HSE06 run on LaCuTeS (space group P21/c) finished: theoretical least direct gap = 1.06 eV
r²SCAN run on tetragonal RbCd₂SbBr₂ (space group P4̄m2) finished: electronic permittivity by r2SCAN = 5.16
HSE06 run on orthorhombic BaICl (space group Pnma) finished: theoretical least direct gap = 4.66 eV
r²SCAN run on trigonal Li₃TlBi₂ (space group P3̄m1) finished: density = 7.86 g/cm³, energy above competing phases = 71 meV/atom, cohesive energy = 2.26 eV/atom, states at Fermi level = 0.41 per eV per atom
r²SCAN run on trigonal Ge₂TaSe₄ (space group P3m1) finished: volume = 25.5 Å³/atom
r2SCAN+U run on rhombohedral PbNiO₃ (space group R3̄) finished: formation energy = -1.11 eV/atom
r²SCAN run on trigonal Li₂BeSbH (space group P3m1) finished: electron effective mass = 0.51 m_e
r²SCAN run on cubic La₃NpO₈ (space group Pm3̄m) finished: magnetic moment = 0.00 μB/atom
r²SCAN run on rhombohedral Li₂CdZnF₆ (space group R3) finished: volume = 11.0 Å³/atom
linear response in r2SCAN run on trigonal Hf₃Ru₂Pd (space group P3̄m1) finished: electron-phonon coupling λ = 0.51
r²SCAN run on PbGeO3 (space group R-3) finished: magnetic moment = 0.00 μB/atom
r2SCAN+rVV10 run on monoclinic K₂SnBr₆ (space group P2₁/c) finished: lowest optical vibration at Γ = 34 cm⁻¹, highest vibration at Γ, with the longitudinal shift = 234 cm⁻¹
r²SCAN run on tetragonal ReAlGe (space group I4mm) finished: volume = 14.2 Å³/atom
r2SCAN+rVV10 run on orthorhombic BaNbO₂N (space group Pmc2₁) finished: volume = 14.2 Å³/atom
G0W0@r2SCAN (with r2SCAN's spin-orbit coupling added) run on hexagonal AgScO₂ (space group P6₃/mmc) finished: theoretical least direct gap by G0W0 with spin-orbit coupling = 4.35 eV, theoretical excess of the least direct gap over the band gap by G0W0 with spin-orbit coupling = 0.65 eV
r²SCAN run on rhombohedral KNbO₃ finished: highest vibration at Γ, without the longitudinal shift = 591 cm⁻¹, scattering efficiency of the strongest Raman line between 700 and 1400 cm⁻¹ = 0.0 10⁻⁹ per cm and steradian, scattering efficiency of all the Raman lines between 700 and 1400 cm⁻¹, longitudinal ones aside = 0.0 10⁻⁹ per cm and steradian [measured: highest zone-centre phonon 600 cm⁻¹ (A1(TO) frequency)]
r2SCAN with independent particles and G0W0's gap, where absorption reaches 1 per μm run on trigonal RbTiIO₆ (space group P312) (remark: by direct transitions alone, 0.69 eV above the indirect gap) finished: photon energy at which absorption reaches 1 per μm = 5.20 eV
G0W0@r2SCAN (with r2SCAN's spin-orbit coupling added) run on orthorhombic Li₂CaGeO₄ (space group Pmn2₁) finished: theoretical least direct gap by G0W0 with spin-orbit coupling = 7.22 eV, theoretical excess of the least direct gap over the band gap by G0W0 with spin-orbit coupling = 0.02 eV
r2SCAN+rVV10 run on tetragonal PbSe₂ (space group I4/mcm) finished: density = 7.56 g/cm³, energy above competing phases = 31 meV/atom, cohesive energy = 3.25 eV/atom
r²SCAN run on monoclinic CrP₂ (space group C2/c) finished: formation energy = -0.26 eV/atom
PBEsol run on tetragonal CaYNiH₅ (space group I4mm) finished: resistivity at 300 K of a square wire 8 nm wide = 14.1 μΩ cm
r2SCAN+rVV10 run on hexagonal YNi₄Be (space group P6̄m2) finished: volume = 12.7 Å³/atom
r²SCAN run on tetragonal NaTlSe₂ (space group I4̄2d) finished: magnetic moment = 0.00 μB/atom
r²SCAN run on LaPdAl3 (space group I4mm) finished: density = 5.30 g/cm³, energy above competing phases = -16 meV/atom, cohesive energy = 4.51 eV/atom, states at Fermi level = 0.47 per eV per atom
rev-vdW-DF2 run on monoclinic ordered GeI₀.₅Cl₃.₅ (space group Pm) finished: density = 2.72 g/cm³
r²SCAN run on ThGeTe4 (space group Cmc21) finished: electron effective mass = 0.36 m_e
r2SCAN's bands fitted to HSE06's (with spin-orbit coupling) run on tetragonal Be₂GeO₄ (space group I4̄2d), temperature: 300, bands: hse06, carriers: electrons, doping: 19 finished: band gap of the bands used, in HSE06 with spin-orbit coupling = 6.01 eV
HSE06 run on CaZn2P2 (space group P-3m1) finished: theoretical band gap = 1.52 eV
r²SCAN run on hexagonal Be (space group P6₃/mmc) finished: formation energy = 0.08 eV/atom
r²SCAN run on tetragonal TaCdPbBi (space group P4/nmm) finished: formation energy = 0.15 eV/atom
HSE06 run on monoclinic CsSnBrCl₂ (space group P2₁/c) finished: theoretical least direct gap = 2.89 eV, theoretical band gap with spin-orbit coupling = 2.84 eV [measured: CsSnBrCl2 (alloy, Pm-3m): band gap 2.42 eV (diffuse reflectance)]
r2SCAN+rVV10 run on tetragonal Cd₅Te₄Cl₂ (space group P4̄m2) finished: magnetic moment = 0.00 μB/atom